Simulation summary

Crystal; Symmetry; System; measured; Functional; Remark; Result
PF4I; P4/nmm; -; -; LDA; -; CBM effective mass 0.48 m0
WMoO6; -; sheet, -2% uniaxial strain in its plane, at right angles to a shortest lattice vector; -; GGA-PBEsol; -; computed min. direct gap 1.497 eV
Ge5Si11; Pm; -1% biaxial strain in the (001) plane; -; Tersoff (force field); -; atomic volume 20.5 Å³ per atom
TaZrSi2; R-3m; (0001) in-plane biaxial strain of -2%; -; WC; doubtful; Fermi-surface average of v_F 5.326 10⁵ m/s
In5PS4Cl2; Amm2; -; -; GGA-PBE; doubtful; CBM effective mass 0.81 m0
anatase TiO2; I41/amd; +1% uniaxial strain along [110]; -; GGA-PBEsol; -; mean strain normal to the load axis -0.427 %
AlN; P-6m2; -; AlN (wurtzite, P63mc): band gap = 6.2 eV (298 K); GGA-PBEsol; doubtful: the gap is so narrow that the bands may be crossed or inverted; computed band gap E_g 0.03 eV
Lu2Si2O7; Fd-3m; lattice parameters set to Lu2Ti2O7 values; unstrained Lu2Si2O7 (C2/m): optical gap = 7.15 eV (10 K, exciton peak in synchrotron VUV luminescence excitation); LDA; -; computed band gap E_g 3.50 eV
FePtNi2; Pmma; -; -; GGA-PBEsol; -; magnetic moment 1.20 Bohr magnetons per atom
NaInTe2; I4/mcm; -; -; HSE06@PBE; -; computed band gap E_g 1.20 eV
ThCr2Si2-type BaPd2As2; -; (001) in-plane biaxial strain of +3.6%; unstrained BaPd2As2 (I4/mmm): band gap = 0 eV (a metal, no gap); GGA-PBEsol; -; computed band gap E_g 0.00 eV
BaK2S2; P-3m1; on the lattice of BaAg2S2; -; PBE0; -; computed min. direct gap 4.243 eV